DFT results

According to r2SCAN meta-GGA, the (100) face of TbScFe2Si4 (P21/m) (alternative slab cut, spin polarization off) has a workfunction of 2.9 eV.
According to r²SCAN+U, CuVO3 (C2/c) has a ΔEf of -1.8 eV per atom.
At the r2SCAN meta-GGA level, Dy2Ni2Sn (Immm) (remark: 4f levels left out) shows a computed electronic band gap of 0.0 eV.
According to r2SCAN meta-GGA, CoNb4S4 (C2/m) (remark: the magnetic order is undecided) has a magnetization M of 0.0 μB per atom.
According to r²SCAN+rVV10, PbBi2S4 (Pnma) has a computed electronic band gap of 1.3 eV.
At the G0W0@r²SCAN (with r²SCAN's spin-orbit coupling added) level, SrGeF6 (P42/m) shows a smallest direct bandgap in single-shot GW (G₀W₀) with spin–orbit effects of 11.07 eV and a computed ΔEg (direct minus fundamental, SOC-corrected G0W0) of 0.00 eV.
According to HSEsol, PbIn16Se7S16 (Cm) has a volume per atom of 30 A^3/atom.
According to r2SCAN meta-GGA, LaCoSn2 (Cmcm) has a ΔEf of -0.5 eV per atom.
At the r2SCAN meta-GGA level, ZrAu (P4mm) shows a modulus of rigidity of 40 GPa and a Young's modulus of 109 GPa.
According to r²SCAN+rVV10, Sr2GeO4 (I4/mmm) has a volume per atom of 13 A^3/atom.
According to r2SCAN meta-GGA, ScTi2N3 (Immm) has a magnetization M of 0.0 μB per atom.
At the r2SCAN meta-GGA level, the (001) face of LiBiMg7Sn3O16 (P2) (on: anion) shows an adsorption energy of atomic hydrogen on a surface anion of -1.93 eV.
At the r2SCAN meta-GGA level, Zr6Ti12TaSbO40 (P2) shows a ΔEf of -3.3 eV per atom.
According to r²SCAN+rVV10, the (410) face of BaHgS2 (Pa-3) has a surface energy of 0.6 J/m^2.
According to r2SCAN meta-GGA, Ba5PtAuAl18 (P-1) has a bulk modulus B of 59 GPa.
At the DFT-LDA level, ScPt5Ge (P4/mmm) shows a modulus of rigidity of 95 GPa and a Young's modulus of 252 GPa.
According to r2SCAN meta-GGA, CrZr31O15N33 (P1) has a bulk modulus B of 207 GPa.
At the a switching path (energies and Berry phases in r²SCAN) level, Mg3MoO6 (R3) shows an intrinsic ferroelectric switching field Esw of 53.6 MV/cm.
According to r²SCANh, Bi3AlO6 (P21) has a computed minimum direct energy gap of 4.02 eV and a crystallographic density Dx of 8.05 g/cc.
According to r²SCAN+rVV10, a neutral Te vacancy in Sb2TeSe5 (Cmcm) (Te-rich) has a ΔEf of 0.7 eV.
At the r2SCAN meta-GGA level, the (331) face of Ta3Cr3C (Fd-3m) (without spin polarization) shows a surface energy of 3.4 J/m^2.
At the HSE06 hybrid DFT level, Cs2TiW3O12 (R3m) shows a computed electronic band gap of 3.9 eV. In experiments on CsTi0.5W1.5O6 (alloy, Fd-3m), the band gap is 3.5 eV (diffuse reflectance).
According to r2SCAN meta-GGA, AcGaThN2 (P21/m) has a volume per atom of 19 A^3/atom.
According to r2SCAN meta-GGA, Pt3Cu4 (R-3m) has a modulus of rigidity of 78 GPa and a Young's modulus of 207 GPa.